Simulation summary

In2GeHfO7 in Cm; DFT-PBEsol; volume 14.0 Å³/atom
CdCl2 (cadmium(II) chloride) in R-3m; PBE+D3; volume 25.4 Å³/atom [expt.: volume = 24.94 Å³/atom (diffraction)]
Li3Ag3PAs in P3m1, at 10 GPa; MACE-MPA-0 (machine-learned potential); volume 14.9 Å³/atom
ScGe2SbSe5 in P3m1; DFT (LDA); volume 23.4 Å³/atom
CaZnO2 in I4_1/amd; LAK; volume 12.2 Å³/atom
Fe3Ni5 in Pm; EAM (force field); volume 11.2 Å³/atom
Li3Ga2 in R-3m; optB88-vdW; volume 15.2 Å³/atom [expt.: volume = 15.30 Å³/atom (diffraction)]
Ga2InAlP4 in P3m1, P3m1 chemical order, 40% hetero-pairs; GFN1-xTB (tight binding); volume 23.0 Å³/atom
RbAgGeF6 in P3m1, ε_[0001] = -0.8%, uniaxial; DFT-PBE; volume 17.0 Å³/atom
SiGe in Imm2, -1% isotropic strain within the (001) plane; PET-OMat-S (machine-learned potential); volume 22.9 Å³/atom
Ni2WSb in Fm-3m; AM05 (remark: doubtful); volume 13.8 Å³/atom
CoPd2Ni in Pmm2; EAM (force field); volume 13.2 Å³/atom
CoNiSn2 in Pnnm; MACE-MPA-0 (machine-learned potential); volume 17.4 Å³/atom
Hf3TiO8 in P-4m2; DFT-PBE; volume 11.0 Å³/atom
L12 Ni3Fe in Pm-3m; AM05; volume 10.6 Å³/atom [expt.: volume = 11.14 Å³/atom (diffraction)]
Sb2Se2Te in R-3m, -1% uniaxial strain along [1-100]; PBE+D3(BJ); volume 27.8 Å³/atom [expt.: unstrained Sb2Se2Te (R3m): volume = 28.79 Å³/atom (diffraction)]